How well do first-principles methods describe DyNiGe2 (Immm)?

Volume: calculated: r²SCAN 17.36 Å³/atom; PBE 17.74 Å³/atom | measured: 18.22 Å³/atom (293 K, diffraction)